Task: estimate the PET-OMAD-S (machine-learned potential) result for Sr2Cd4AlInSi2 [No. 5] (at 1 GPa).
Answer: volume 23 Å³ per atom

Task: estimate the SCAN+rVV10 result for HgHfF6 [No. 148] (remark: doubtful: it relaxed to a cell whose proportions differ from the given one's by over 8%).
Answer: volume 15 Å³ per atom

Q: What does PET-OMat-S (machine-learned potential) give for TaW2Mo5 [No. 139]?
A: The volume is 16 Å³ per atom.

Q: What does rVV10 give for As4Se5 [No. 11]?
A: The volume is 28 Å³ per atom.

Q: What does PET-OMAD-S (machine-learned potential) give for Ca2SbI [No. 166]?
A: The volume is 33 Å³ per atom.

Q: What does r2SCAN+D3(BJ)-ATM give for strontium carbonate [No. 160] (-1% [1-100] uniaxial strain)?
A: The volume is 13 Å³ per atom.
Experiment gives unstrained SrCO3 (Pnma) a volume of 12.84 Å³/atom (diffraction).

Task: estimate the r2SCAN result for ordered Rb2Se0.5Te0.5 [No. 166] (biaxially strained by -1.2% in the (11-20) plane).
Answer: volume 47 Å³ per atom

Task: estimate the MS2 result for NbAu [No. 123].
Answer: volume 17 Å³ per atom

Q: What does optB88-vdW give for Pd5Pb [R32]?
A: The volume is 17 Å³ per atom.

Q: What does PET-OMat-S (machine-learned potential) give for Co4MnFe3 [Im-3m]?
A: The volume is 12 Å³ per atom.

Q: What does r2SCAN give for ZrAuZn4 [No. 191] (biaxially strained by -0.8% in the (11-20) plane)?
A: The volume is 16 Å³ per atom.

Q: What does HSE06 give for Tl2Au2Se3S [No. 38]?
A: The volume is 28 Å³ per atom.

Task: estimate the r2SCANh+SOC result for hexagonal cadmium telluride.
Answer: volume 35 Å³ per atom
Measurements on CdTe (F-43m) find a volume of 34.01 Å³/atom (diffraction).

Q: What does LDA give for h-boron nitride [No. 194] (at 4 GPa)?
A: The volume is 8 Å³ per atom.
In the lab, BN (P63/mmc) at ambient pressure shows a volume of 9.04 Å³/atom (diffraction).

Task: estimate the r2SCAN result for LuZnAsO [No. 129].
Answer: volume 17 Å³ per atom

Task: estimate the PET-OMat-S (machine-learned potential) result for In3Al2PSb4 [No. 160] (biaxially strained by +1% in the (0001) plane).
Answer: volume 32 Å³ per atom